DFT results

Compound  Symmetry  Case  Method  Remark  Result  observed
CrAl2H6  Fm-3m  -  r²SCAN  -  density 3.20 g/cm3; decomposition energy ΔEd (compound minus competing phases) 94 meV atom⁻¹; cohesive energy 2.73 eV/atom  -
Na2NiFe2O5  R3m  -  r2SCAN+U  -  density 4.72 g/cm3; decomposition energy ΔEd (compound minus competing phases) 42 meV atom⁻¹  -
chromium oxyhydroxide  Pmn21  -  DFT (r2SCAN)  -  band gap of the r2SCAN starting point for G0W0 2.43 eV  -
La3Ag3As4  C2/m  -  r²SCAN  -  mean atomic volume 26 Å³ per atom  -
TlCoTi2O6  P-31m  -  r²SCAN  -  density 5.17 g/cm3; decomposition energy ΔEd (compound minus competing phases) 70 meV atom⁻¹; cohesive energy 5.71 eV/atom  -
RbAg  Pm-3m  -  r2SCAN+rVV10  -  mean atomic volume 36 Å³ per atom  -
Ru3SnGeS2  R-3m  -  r²SCAN  -  heat of formation -0.2 eV/atom  -
LuOsGe  P-62m  -  r²SCAN  -  density 14.05 g/cm3; decomposition energy ΔEd (compound minus competing phases) -9 meV atom⁻¹; cohesive energy 6.07 eV/atom; DOS(EF) 0.25 per eV per atom  -
NbNi2  Fd-3m  -  r²SCAN  -  largest atomic magnetic moment 0.55 μ_B; saturation magnetic polarisation Js 0.43 T; absolute spin polarisation at the Fermi level 11 %; energy of the lowest non-ferromagnetic order relative to the ferromagnetic state 34 meV per magnetic atom  -
MoF3  R-3c  -  HSE06  -  magnetic moment per atom 0.0 μB/atom  -
LaHf3N4  P4/nmm  no spin  r²SCAN  -  calculated band gap 0.0 eV  -
ScAl2  P63/mmc  -  r²SCAN  -  heat of formation -0.5 eV/atom  ScAl2 (Fd-3m): formation enthalpy -141.6 kJ/mol (reaction calorimetry)
NiInCl3  Pm-3m  -  HSE06+D3  -  magnetic moment per atom 0.0 μB/atom  -
La2MgBe2O6  R-3m  -  HSE06  -  calculated band gap 4.8 eV  -
strontium nickelate  I4/mcm  no spin  r²SCAN  -  density 5.94 g/cm3; cohesive energy 4.73 eV/atom; DOS(EF) 0.674 per eV per atom  -
Ca3CrN3  Cmcm  -  PBE  -  density 3.25 g/cm3; decomposition energy ΔEd (compound minus competing phases) -43 meV atom⁻¹; cohesive energy 4.59 eV/atom; DOS(EF) 0.10 per eV per atom  -
AgSbBr4  I-4m2  -  r2SCAN+rVV10  -  calculated smallest direct gap 0.22 eV  -
K2SO3  P-3m1  -  HSE06  -  calculated smallest direct gap 6.61 eV  -
KV3O5  P21  -  r2SCAN+U  the magnetic order is undecided  largest atomic magnetic moment 1.48 μ_B; saturation magnetic polarisation Js 0.00 T; energy of the lowest non-ferromagnetic order relative to the ferromagnetic state -14 meV per magnetic atom  -
Lu2ZnHfO6  Cmc21  -  r2SCANh  -  heat of formation -3.4 eV/atom  -
CaFe2Co2B4  P-4  no spin  r²SCAN  -  density 5.77 g/cm3; cohesive energy 5.33 eV/atom; DOS(EF) 0.207 per eV per atom  -
PdH  Fm-3m  -  PBE  -  mean atomic volume 9 Å³ per atom  volume 8.12 Å³/atom (diffraction)
Zr2AsTe2  P-3m1  -  r2SCAN+rVV10  -  calculated band gap 0.0 eV  -
KNaRh4As4  P4/mmm  -  r²SCAN  -  bulk modulus K 54 GPa  -
CsAcI4  P2/c  -  PBE  -  calculated band gap 3.8 eV  -
cesium strontium iodide  Pnma  -  r2SCAN+rVV10  -  density 4.35 g/cm3; cohesive energy 3.33 eV/atom  CsSrI3 (Cmcm): density 4.25 g/cm³ (single crystal, Eu-doped)
VCrReMn  P4/nmm  -  r²SCAN  -  bulk modulus K 165 GPa  -
ZnIn2SnN4  Pm  -  r²SCAN  -  density 6.68 g/cm3; decomposition energy ΔEd (compound minus competing phases) 45 meV atom⁻¹; cohesive energy 3.62 eV/atom  -
SrNiN  Pnma  -  r2SCAN+rVV10  -  largest atomic magnetic moment 0.48 μ_B; saturation magnetic polarisation Js 0.00 T; energy of the lowest non-ferromagnetic order relative to the ferromagnetic state -8 meV per magnetic atom  -
Co2NiBe5  P4/mmm  -  r²SCAN  the magnetic order is undecided  largest atomic magnetic moment 0.15 μ_B; saturation magnetic polarisation Js 0.02 T; absolute spin polarisation at the Fermi level 8 %; energy of the lowest non-ferromagnetic order relative to the ferromagnetic state 2 meV per magnetic atom  -
TiV2I6  P-3m1  u: 4.1, double counting: following, kelvin: 600  PBEsol+DMFT at 600 K with U = 4.1 eV, paramagnetic  -  DMFT gap in the paramagnetic phase 0.8 eV; maximum persistent local magnetic moment along one axis in the paramagnetic state (DMFT) 3.0 μ_B; largest DMFT instantaneous on-site magnetic moment (z component) 3.13 μ_B  -
MnW2O7  R-3  -  r²SCAN  -  magnetic moment per atom 0.0 μB/atom  -